DFT results

We ran DFT-HSE06 on Cs2 Hg1 I4 (No. 11) and found that its theoretical electronic band gap is 2.96 eV.

When Br3 Cs1 Ni1 (No. 194) is calculated with r2SCAN+rVV10, the theoretical electronic band gap is 1.97 eV.

When Be5(BF4)2F8 (P-4) is calculated with DFT-r2SCAN, the theoretical electronic band gap is 9.13 eV.

When Cs2LiFe2S4 (C2) is calculated with DFT-r2SCAN, the theoretical electronic band gap is 1.37 eV.

We ran DFT-r2SCAN on Cr2 Cu1 Mn1 O6 (No. 1) and found that its theoretical electronic band gap is 0.00 eV.

When Be4 O7 Y2 (No. 81) is calculated with DFT-HSE06, the theoretical electronic band gap is 3.17 eV.

When B2 Co3 Zr1 (No. 191) is calculated with DFT-PBE, the theoretical electronic band gap is 0.00 eV.

When Cu4 O4 Si1 (No. 119) is calculated with DFT-HSE06, the theoretical electronic band gap is 2.43 eV.

When I1 Li1 O4 (No. 13) is calculated with DFT-HSE06, the theoretical electronic band gap is 3.21 eV.

When Cl1 Ne1 O4 Rb1 (No. 186) is calculated with DD-r2SCANH with spin-orbit coupling, the theoretical electronic band gap is 11.25 eV.

We ran DFT-r2SCAN on Al5 Li1 P4 Te2 (No. 26) and found that its theoretical electronic band gap is 1.08 eV.

We ran DFT-HSE06 on K1 Na1 O1 (No. 15) and found that its theoretical electronic band gap is 2.87 eV.

When Bi1 O8 Rb3 V2 (No. 164) is calculated with DFT-r2SCAN, the theoretical electronic band gap is 3.70 eV.

When imiterite (Ag2HgS2) is calculated with DD-RSH-CAM with spin-orbit coupling, the theoretical electronic band gap is 1.50 eV.

When GdInF6 (R-3) is calculated with DFT-r2SCAN, the theoretical electronic band gap is 6.14 eV.

We ran rev-vdW-DF2 on Br1 Li1 O4 (No. 63) and found that its theoretical electronic band gap is 2.76 eV.

We ran DFT-HSE06 on Au1 I2 Tl1 (No. 141) and found that its theoretical electronic band gap is 2.21 eV.

We ran DFT-HSE06 on Ba1 P2 (No. 15) and found that its theoretical electronic band gap is 1.05 eV.

We ran DFT-HSE06 on Br10 Cs4 I2 Sn3 (No. 83) and found that its theoretical electronic band gap is 0.00 eV.

We ran DFT-HSE06 on antifluorite Li2Te and found that its theoretical electronic band gap is 3.20 eV.

When SrBi2Se4 (I-42d) is calculated with DFT-HSE06, the theoretical electronic band gap is 1.86 eV.

When Ac2S3 (Pnma) is calculated with DFT-HSE06, the theoretical electronic band gap is 1.94 eV.

We ran DFT-r2SCAN on Cs2 Hf1 Hg1 O4 (No. 123) and found that its theoretical electronic band gap is 1.69 eV.

We ran DFT-HSE06 on Li1 Na1 O4 S1 (No. 82) and found that its theoretical electronic band gap is 7.53 eV.

When LaBiO2Te (Cmcm) is calculated with DD-RSH-CAM with spin-orbit coupling, the theoretical electronic band gap is 1.54 eV.

When Cr2 Ge2 Y1 (No. 139) is calculated with DFT-r2SCAN, the theoretical electronic band gap is 0.00 eV.

We ran DFT-r2SCAN on Ba1 I3 Na1 (No. 8) and found that its theoretical electronic band gap is 3.67 eV.

As measured, Ba2 In1 Sb1 Se5 (Cmc21) has a band gap of 1.92 eV (powder). When Ba2 In1 Sb1 Se5 (No. 36) is calculated with DFT-r2SCAN, the theoretical electronic band gap is 1.15 eV.

When AgCoCl2 (P-3m1) is calculated with DFT-HSE06, the theoretical electronic band gap is 1.26 eV.

When Na1 Sc1 Se2 (No. 166) is calculated with DFT-r2SCAN, the theoretical electronic band gap is 1.65 eV.

When Nd1 Ni1 O4 Sr1 (No. 107) is calculated with DFT-PBE (remark: 4f levels left out), the theoretical electronic band gap is 0.00 eV.

We ran rev-vdW-DF2 on Cd1 Te2 Zn1 (No. 160) and found that its theoretical electronic band gap is 0.57 eV.